Simulation summary

| compound | space group | system | theory | remark | result | experimental value |
|---|---|---|---|---|---|---|
| KO3RbSn2 | R-3m | +1% (0001) biaxial strain | GGA-PBE | - | volume 24.4 Å³/atom | - |
| ordered Sn0.25Si0.75O2 | C2 | - | r²SCAN | - | theoretical smallest direct gap 4.040 eV | - |
| O6PbSnTi2 | P4/mmm | - | GGA-PBEsol | - | theoretical band gap 1.20 eV | - |
| AgAlTe2 | Pm | -1.5% [100] uniaxial strain | GGA-PBEsol | doubtful: the average over energy may be far from the value at the Fermi level itself, and can even change the other way | density of states within about 0.4 eV of the Fermi level 0.456 states/eV per atom | - |
| cristobalite-type BO4P | I-4 | +0.8% (001) biaxial strain | GGA-PBEsol | doubtful | hole mass (harmonic mean over directions) 3.687 m_e | - |
| InGaPAs | I212121 | - | SevenNet-0 (machine-learned potential) | - | formation energy -0.29 eV/atom | - |
| AuCl6K2P | Fm-3m | - | GGA-PBEsol | - | formation energy -1.03 eV/atom | - |
| AlInN3Y | P3m1 | - | PET-OMat-S (machine-learned potential) | - | elastic constant C44 86.27 GPa | - |
| AlCuNiRu | F-43m | - | MACE-MPA-0 (machine-learned potential) | - | shear modulus (Hill average) 47.13 GPa; Young's modulus (Hill average) 129.6 GPa; elastic constant C11 188.0 GPa; elastic constant C12 163.9 GPa; elastic constant C44 106.3 GPa; Poisson's ratio (Hill average) 0.374 | - |
| beta-Ga2O3 | - | - | SevenNet-l3i5 (machine-learned potential) | - | volume 11.0 Å³/atom | volume 10.44 Å³/atom (273 K, diffraction) |
| ordered In0.5Ga0.5Se | P-6m2 | - | PBE+D3 | - | theoretical smallest direct gap 0.426 eV | - |
| BaO6PbSn2 | P4/mmm | -0.5% [001] uniaxial strain | GGA-PBE | - | energy relative to the unstrained cell 0.280 meV/atom; uniaxial stress, positive in tension -1.112 GPa | - |